Compound & Symmetry & Case & measured & Theory & Result \\
\hline
Sr2NaAsI2 & No. 187 & - & - & PET-MAD-S 1.6 (machine-learned potential) & Hill shear modulus 9.46 GPa; polycrystalline Young's modulus (Hill) 25.28 GPa; C11 44.71 GPa; C12 21.41 GPa; C13 10.47 GPa; C33 56.35 GPa \\
cubic perovskite lead metastannate & - & under 5 GPa & - & rVV10 & Hill shear modulus 88.87 GPa; polycrystalline Young's modulus (Hill) 227.8 GPa; C11 310.6 GPa; C12 105.1 GPa; C44 80.65 GPa \\
half-Heusler PtHfGe & - & - & - & PET-MAD-S 1.6 (machine-learned potential) & Hill shear modulus 54.25 GPa; polycrystalline Young's modulus (Hill) 145.7 GPa; C11 202.0 GPa; C12 130.3 GPa; C44 71.65 GPa; Hill-averaged Poisson ratio 0.343 \\
Pb2LaPS6 & C2/m & - & - & PET-MAD-S 1.6 (machine-learned potential) & Hill shear modulus 11.98 GPa; polycrystalline Young's modulus (Hill) 33.38 GPa; Hill-averaged Poisson ratio 0.393; longitudinal wave speed cL in a polycrystal 3.564 km/s; speed of sound (shear waves, polycrystal) 1.495 km/s; elastic Debye temperature θD 174.3 K \\
Zn3Cd3S5Se & No. 156 & - & - & Stillinger-Weber (force field) & Hill shear modulus 36.87 GPa; polycrystalline Young's modulus (Hill) 95.17 GPa; C11 129.7 GPa; C12 51.19 GPa; C13 47.14 GPa; C33 132.1 GPa \\
Ga2FeSe4 & No. 121 & - & - & PET-OMat-S (machine-learned potential) & Hill shear modulus 20.56 GPa; polycrystalline Young's modulus (Hill) 51.96 GPa; highest Γ-point phonon frequency of the simulation cell 255.0 cm-1; Hill-averaged Poisson ratio 0.264; longitudinal wave speed cL in a polycrystal 3.624 km/s; speed of sound (shear waves, polycrystal) 2.053 km/s \\
InSc2YN4 & No. 123 & - & - & SevenNet-0 (machine-learned potential) & Hill shear modulus 93.68 GPa; polycrystalline Young's modulus (Hill) 241.9 GPa; C11 309.7 GPa; C12 132.1 GPa; C13 135.5 GPa; C33 312.7 GPa \\
WSe3 & P21/c & - & - & PET-OMAD-S (machine-learned potential) & Hill shear modulus 25.04 GPa; polycrystalline Young's modulus (Hill) 65.59 GPa; Hill-averaged Poisson ratio 0.309; longitudinal wave speed cL in a polycrystal 3.388 km/s; speed of sound (shear waves, polycrystal) 1.779 km/s; elastic Debye temperature θD 211.2 K \\
TiSn2SiO8 & No. 35 & - & - & SevenNet-0 (machine-learned potential) & Hill shear modulus 102.0 GPa; polycrystalline Young's modulus (Hill) 260.7 GPa \\
ScSi2NbO8 & No. 119 & - & - & MACE-MPA-0 (machine-learned potential) & Hill shear modulus 86.53 GPa; polycrystalline Young's modulus (Hill) 226.7 GPa; C11 339.3 GPa; C12 72.35 GPa; C13 140.8 GPa; C33 445.5 GPa \\
ordered AlSe0.75S0.25 & No. 156 & - & - & SevenNet-0+D3(BJ) (machine-learned potential) & Hill shear modulus 12.75 GPa; polycrystalline Young's modulus (Hill) 32.43 GPa; C11 69.10 GPa; C12 24.44 GPa; C13 3.49 GPa; C33 33.75 GPa \\
NbV2C3 & No. 164 & - & - & MACE-MPA-0 (machine-learned potential) & Hill shear modulus 184.5 GPa; polycrystalline Young's modulus (Hill) 464.8 GPa; C11 542.4 GPa; C12 179.3 GPa; C13 233.8 GPa; C33 523.9 GPa \\
Fe2Ni5 & R-3m & - & - & MACE-MPA-0 (machine-learned potential) & Hill shear modulus 77.77 GPa; polycrystalline Young's modulus (Hill) 205.2 GPa; C11 312.5 GPa; C12 130.1 GPa; C13 109.1 GPa; C33 384.3 GPa \\
layered hexagonal AlN & P63/mmc & started as P63/mmc & AlN (P63mc): shear modulus = 131 GPa (ceramic, average over several tests, plate impact tests), Poisson's ratio = 0.24 (ceramic, substrate material), longitudinal speed of sound = 10.72 km/s (typical polycrystalline ceramic, density 3.23 g/cm3), transverse speed of sound = 6.396 km/s (single crystal, average of measured single-crystal elastic constants); AlN (wurtzite, P63mc): Young's modulus = 300 GPa (ceramic) & PET-OMAD-S+D3(BJ) (machine-learned potential) & Hill shear modulus 122.1 GPa; polycrystalline Young's modulus (Hill) 308.8 GPa; energy difference ΔE with respect to the zincblende phase 44.59 meV per atom; Hill-averaged Poisson ratio 0.265; longitudinal wave speed cL in a polycrystal 10.37 km/s; speed of sound (shear waves, polycrystal) 5.869 km/s \\
WTiCP & No. 187 & - & - & PET-MAD-S 1.6 (machine-learned potential) & Hill shear modulus 131.8 GPa; polycrystalline Young's modulus (Hill) 331.2 GPa; C11 358.2 GPa; C12 142.1 GPa; C13 164.8 GPa; C33 381.7 GPa \\
AlGa3In2P6 & No. 156 & - & - & SevenNet-0 (machine-learned potential) & Hill shear modulus 28.68 GPa; polycrystalline Young's modulus (Hill) 75.46 GPa; C11 108.4 GPa; C12 50.08 GPa; C13 43.88 GPa; C33 122.0 GPa \\